{"compound": "zinc-blende GaAs", "space_group": "F-43m", "system": "+2% biaxial strain in the (110) plane, other dimensions held", "method": "PBE+D3", "remark": "without LO-TO splitting", "highest zone-center phonon [cm-1]": 248, "experimental value": "unstrained GaAs (F-43m): highest zone-centre phonon 269.1 cm⁻¹ (polycrystal, 295 K, micro-Raman)"}
{"compound": "Heusler InAu₂Y", "space_group": "Fm3̄m", "method": "PBE", "remark": "without LO-TO splitting", "highest zone-center phonon [cm-1]": 139}
{"compound": "MgZnO2", "space_group": "P3m1", "system": "+2.4% biaxial strain in the (0001) plane", "method": "RPBE", "remark": "without LO-TO splitting", "highest zone-center phonon [cm-1]": 498}
{"compound": "InP", "system": "uniaxial [110] strain of -1.5%, laterally clamped", "method": "GFN1-xTB (tight binding)", "remark": "without LO-TO splitting", "highest zone-center phonon [cm-1]": 342, "experimental value": "InP (F-43m): highest zone-centre phonon 304 cm⁻¹ (at room temperature, by Raman scattering, on a single crystal)"}